Calculated properties

wurtzite AlSb / PBE0 / calculated smallest direct gap 2.255 eV; vs experimental value: AlSb (phase not stated): smallest direct gap 2.3 eV (0 K, at zone centre)
cubic SnRb2Br6 / LDA / calculated smallest direct gap 0.681 eV
Al4TeSe2S (P3m1), +1.5% biaxial strain in the (0001) plane / GW (G₀W₀@PBE) / calculated smallest direct gap 2.359 eV
InGa3AlN5 (R3m) / r²SCAN+rVV10 / calculated smallest direct gap 1.113 eV
ilmenite-type MgSnO3 (R-3) / PBEsol0 / calculated smallest direct gap 5.249 eV
ordered In0.25Ga0.75Sb (R3m) / HSEsol / calculated smallest direct gap 0.540 eV; vs experimental value: In0.25Ga0.75Sb (alloy, F-43m): band gap 0.5 eV (polycrystal, 300 K, electrical and optical)
wurtzite GaP (P63mc), at 2 GPa / vdW-DF-cx / calculated smallest direct gap 1.379 eV; vs experimental value: GaP (wurtzite, P63mc): band gap 2.13 eV (nanostructure, 4 K)
vacancy-ordered double perovskite PdRb2I6 / B3LYP / calculated smallest direct gap 0.850 eV
RuIn3 (P42/mnm), +1.5% uniaxial strain along [001] / PBEsol / calculated smallest direct gap 0.595 eV
kieserite-type MgH2SeO5, -3% uniaxial strain along [010] / HSE06@PBE / calculated smallest direct gap 5.454 eV
dolomite-type CdMgC2O6, +5.4% shear strain between [1-100] and [0001] / HSE06@PBE / calculated smallest direct gap 6.027 eV
NaInTe2 (I4/mcm), at 0.5 GPa / HSE06@PBE / calculated smallest direct gap 1.476 eV
AlIn2P3 (P3m1), +1% biaxial strain in the (11-20) plane / HSE06@PBE / calculated smallest direct gap 1.598 eV
α-CsCl (Pm-3m), at 0.5 GPa / GW (G₀W₀@LDA) / calculated smallest direct gap 7.924 eV; vs experimental value: CsCl (Pm-3m) at ambient pressure: band gap 8.3 eV
ScBN2 (Cm) / PBEsol0 / calculated smallest direct gap 2.394 eV
cubic ZnRbF3 / GW (G₀W₀@PBE) / calculated smallest direct gap 8.472 eV